zinc-blende ZnSe in F-43m, -1% biaxial strain in the (001) plane | PBE | volume per atom: 23.3 Å³ per atom; vs measured: unstrained ZnSe (F-43m): volume 22.76 Å³/atom (diffraction)
cristobalite-like boron orthophosphate, +1% strain applied along the [100] axis | r2SCAN | volume per atom: 10.6 Å³ per atom; vs measured: unstrained BPO4 (I-4): volume 10.38 Å³/atom (diffraction)
Al4 B10 Cr1 in P6/mmm, hexagonal | PBE | formation energy per atom: -0.09 eV atom⁻¹
wurtzite SiGe in P63mc, +2% uniaxial strain along [1-100] | LDA | volume per atom: 20.8 Å³ per atom
rock salt vanadium(III) nitride | RPBE | volume per atom: 9.0 Å³ per atom; vs measured: volume 8.77 Å³/atom (diffraction)
Ca1 Mo1 O8 Sr1 W1 in I-4, tetragonal, (001) plane strained biaxially by +3%, remaining dimensions unchanged | HSE06@PBE | computed bandgap: 5.57 eV
As1 Ga2 In2 P3 in R3m, rhombohedral, +3% strain applied along the [0001] axis | r2SCAN | directionally averaged hole effective mass (harmonic mean): 0.150 m₀ | total energy per atom referenced to zero strain: 8.711 meV/atom | uniaxial stress (tension positive): 3.969 GPa
purple gold (AuAl2), +1% strain applied along the [111] axis | EAM (force field) | volume per atom: 19.7 Å³ per atom; vs measured: unstrained AuAl2 (Fm-3m): volume 18.00 Å³/atom (diffraction)
Ag3Mo in Fm-3m | PBEsol (remark: not the ground state) | computed bandgap: 0.00 eV
As2 B5 P3 in R3m, rhombohedral, under biaxial strain of +1% in the (0001) plane | GFN1-xTB (tight binding) | volume per atom: 12.6 Å³ per atom
SbBN2 in P-3m1 | rev-vdW-DF2 | formation energy per atom: 0.39 eV atom⁻¹
fcc elemental tin | SevenNet-0 (machine-learned potential) | E − E(diamond structure): 21.53 meV/atom